compound  symmetry  system  experiment  functional  remark  result
silver cadmium tin sulfide (Ag2CdSnS4)  Pmn2_1, orthorhombic  niobium atom occupying a tin lattice site (NbSn), 1 in 4  -  revM06  doubtful  calculated largest gap near EF 2.126 eV
Sc4SiAsS2  P2/m  neutral As vacancy, 32-atom cell  -  HSE06 hybrid DFT  -  electronic DOS in a window of about ±0.4 eV centered on the Fermi energy 0.262 states/eV per atom
MgHgS2  Pmc21  neutral Mg vacancy, 32-atom cell  -  RS-DDH  doubtful: the moment doesn't fit the electron count, so bands are partly filled on this k-mesh  calculated largest gap near EF 1.685 eV; calculated energy gap between occupied and unoccupied states 0.000 eV; net μ_spin per cell 1.496 μ_B; maximum spin magnetic moment on a single atom 0.202 μ_B
RhInBi  F-43m  Fe substituting for Rh, 1 in 8  -  DFT-LDA  doubtful: it includes the strain energy of another functional's geometry  substitution energy E_sub 1.7 eV
Zr-Ta-Ga compound ZrTa3Ga2  Fmm2, orthorhombic  -  -  DFT (PBEsol)  -  electronic DOS in a window of about ±0.2 eV centered on the Fermi energy 0.492 states/eV per atom; GH 113.3 GPa; Young's modulus E in the Hill approximation 280.8 GPa; isotropic Poisson ratio (VRH) 0.239; longitudinal sound velocity vl (polycrystalline) 5.147 km s⁻¹; polycrystalline shear wave velocity 3.013 km s⁻¹
La-Zr compound LaZr8  I4/mmm, tetragonal  -  -  DFT (PBEsol)  -  lowest optical-branch frequency at the BZ center (negative for an imaginary mode) 50.50 cm-1
platinum ditelluride  C2/m, monoclinic  2D form, 3 layers  PtTe2 (1T monolayer, P-3m1): band gap 0.51 eV (monolayer, film, scanning tunneling spectroscopy)  GAM  -  calculated VBM–CBM gap 0.0 eV
tungsten titanium carbide (WTiC2)  P31m, trigonal  -  -  HSE06 hybrid DFT  -  electronic DOS in a window of about ±0.4 eV centered on the Fermi energy 0.290 states/eV per atom
NbNi2Te2Se  P-1, triclinic  neutral selenium-on-niobium antisite (SeNb), 36-atom cell  -  r2SCAN+rVV10  -  average displacement of first-nearest-neighbor atoms away from the defect site 0.085 Å; largest displacement of a host atom 0.439 Å
magnesium selenide (MgSe2)  C2/m, monoclinic  (100) facet, 9.2 Å film  -  DFT-LDA  doubtful: it includes the strain energy of another functional's geometry  surface formation energy 0.4 J/m2
Y-Au compound YAu3  Pmmn, orthorhombic  -  -  PET-OMAD-S (machine-learned potential)  -  E_form -0.7 eV/atom
InAl3PAs3  Pmm2  Zn substituting for In, 1 in 4  -  r2SCAN+rVV10  -  substitution energy E_sub 0.7 eV
lanthanum silver silicide (La2AgSi3)  P-6m2, hexagonal  neutral lanthanum-site vacancy (VLa), 24-atom cell  -  r2SCAN meta-GGA  -  average displacement of first-nearest-neighbor atoms away from the defect site 0.002 Å; largest displacement of a host atom 0.088 Å
zirconium platinum palladium silicide (Zr2Pt3PdSi4)  P-4m2, tetragonal  neutral palladium-site vacancy (VPd), 40-atom cell  -  r2SCAN+SOC  doubtful: the average over energy may be far from the value at the Fermi level itself, and can even change the other way  electronic DOS in a window of about ±0.4 eV centered on the Fermi energy 0.332 states/eV per atom
Hf3ZrS5Te3  P3m1  Bi substituting for Te (site 3 of 3), 1 in 12  -  DFT-LDA  -  electronic DOS in a window of about ±0.4 eV centered on the Fermi energy 0.255 states/eV per atom
Na2BiSbTe4  P2/m  neutral Bi vacancy, 32-atom cell, from the pure elements  -  HSE06 hybrid DFT  doubtful: it includes the strain energy of another functional's geometry  defect formation energy 3.5 eV